Computed values

ordered In0.5Al1.5NAs in #156, +1% biaxial strain in (11-20), no Poisson relaxation by PET-OMAD-S (machine-learned potential) → strain-induced change in total energy 2.401 meV per atom, mean biaxial stress (tension positive) 2.132 GPa
Zr2TiAu in #123, -1.6% equibiaxial strain in (100) by PET-OMat-S (machine-learned potential) → strain-induced change in total energy 5.858 meV per atom, mean biaxial stress (tension positive) -2.898 GPa
Ag3Si2 in #166 by AM05 → mean density of states in a window of roughly ±0.2 eV centred on EF 0.283 states/eV per atom
Zn2LaAs2 in #164 by DFT-PBEsol (remark: without LO-TO splitting) → highest-frequency Γ mode without LO–TO splitting 206 cm-1
Ga3Al3P2Sb4 in #156, +1.5% axial strain in the [11-20] direction by PET-OMat-S (machine-learned potential) → mean atomic volume 27.1 Å^3/atom
BeCdSn2SbAs3 in #8, -1.2% equibiaxial strain in (001) by HISS → theoretical minimum direct energy gap 0.716 eV, strain-induced change in total energy 2.443 meV per atom, mean biaxial stress (tension positive) -1.267 GPa
Ra2AsI in #166, -3% strain along [11-20], no Poisson relaxation by DFT-r2SCAN → static k value 11.5
Fe4PdPt3 in #139 by DFT-PBEsol (remark: without LO-TO splitting) → highest-frequency Γ mode without LO–TO splitting 258 cm-1
Cd7Sn3 in C2/m by PET-OMat-S (machine-learned potential) → wavenumber of the lowest-lying optical phonon at the Brillouin zone centre (negative if imaginary) 15.46 cm-1
ordered Mg0.25Cd0.75Se0.5S0.5 in #35 by r2SCAN+D3(BJ)-ATM → static k value 8.5
Sr2N2H in #15 by DFT-HSE06 → bulk modulus B 41 GPa
Ba2IrZnO6 in Fm-3m, +2% biaxial strain in the (001) plane by SCAN+rVV10 (remark: not the ground state) → largest local magnetic moment (spin contribution) 1.507 μ_B
SrMg3Ag2 in #191 by DFT-r2SCAN → formation energy from the elements -0.19 eV/atom
Hf4Mo in #166 by DFT-r2SCAN → calculated density 13.07 g/cm^3, avg. NN distance rNN 2.764 Å, cell length a 4.906 Å, lattice constant c 14.81 Å, mean first-shell distance ⟨R⟩ for the Hf site 3.121 Å
LaRu2B2 in #70 by DFT-HSE06 → mean atomic volume 14.9 Å^3/atom
LiFeSeS in #24 by DFT-PBEsol (remark: not the ground state; doubtful) → mean density of states in a window of roughly ±0.2 eV centred on EF 0.780 states/eV per atom, Hill-averaged shear modulus GH 8.17 GPa, isotropic Young's modulus in the Voigt–Reuss–Hill (VRH) scheme 23.16 GPa, Poisson's ratio (Hill) 0.417, longitudinal wave velocity of the polycrystalline aggregate 3.875 km/s, S-wave velocity of the polycrystalline material 1.462 km/s
Cr3N in #182, -4.5% equibiaxial strain in (0001) by HSE12s (remark: without LO-TO splitting) → highest-frequency Γ mode without LO–TO splitting 738 cm-1
Bi2In2S5O in #1, -2.25% equibiaxial strain in (010) by DFT-r2SCAN → theoretical minimum direct energy gap 1.949 eV
ordered WTiGe1.5Si2.5 in #99 by DFT (LDA) → formation energy from the elements -0.35 eV/atom
Hg2Be2SSe3 in P3m1 by DFT-r2SCAN → hole conductivity effective mass (directional harmonic mean) 0.220 m_e
ZrW2Mo5 in I4/mmm by PET-OMat-S (machine-learned potential) → Hill-averaged shear modulus GH 94.23 GPa, isotropic Young's modulus in the Voigt–Reuss–Hill (VRH) scheme 248.8 GPa, single-crystal elastic constant C11 354.0 GPa, single-crystal elastic constant C12 196.0 GPa, single-crystal elastic constant C13 149.0 GPa, single-crystal elastic constant C33 381.7 GPa
Lu2SiO5 in C2/c by r2SCAN+rVV10 → mean atomic volume 11.0 Å^3/atom [lab value: Lu2SiO5 (P21/c): volume 12.04 Å³/atom (diffraction)]
Ca2AgAl7 in P4mm by DFT (LDA) → theoretical electronic band gap 0.00 eV
HfWS2Te2 in #156 by DFT (LDA) → mean density of states in a window of roughly ±0.2 eV centred on EF 0.376 states/eV per atom
Ta3Mo3Pt2 in #155 by DFT (LDA) → mean atomic volume 15.8 Å^3/atom
Nb2GeC MAX phase in P63/mmc by MS0 → mean density of states in a window of roughly ±0.2 eV centred on EF 0.340 states/eV per atom
Mg2BeHgS4 in #160 by DFT-r2SCAN → theoretical minimum direct energy gap 1.550 eV
ordered Ga0.25Al0.75Sb0.25As0.75 in #160, -1.2% axial strain in the [1-100] direction by DFT-HSE06 → mean atomic volume 24.2 Å^3/atom
ZnSnO3 in #155 by HISS → theoretical electronic band gap 4.08 eV [lab value: ZnSnO3 (phase not stated): band gap 3.5 eV (1e+20 carriers per cm³)]
ordered In0.5Ga0.5P0.5Sb0.5 in #156, -3% biaxial strain in (0001), no Poisson relaxation by DFT-HSE06 → mean density of states in a window of roughly ±0.2 eV centred on EF 0.080 states/eV per atom
Rh3Si in P4/mmm by MACE-MPA-0 (machine-learned potential) → single-crystal elastic constant C44 104.7 GPa, Poisson's ratio (Hill) 0.324, longitudinal wave velocity of the polycrystalline aggregate 5.948 km/s, S-wave velocity of the polycrystalline material 3.036 km/s, θD from the mean sound velocity 425.5 K
SnSi3 in P-4m2, -3% uniaxial strain along [100] by DFT-r2SCAN (remark: doubtful: the gap is so narrow that the bands may be crossed or inverted) → theoretical minimum direct energy gap 0.324 eV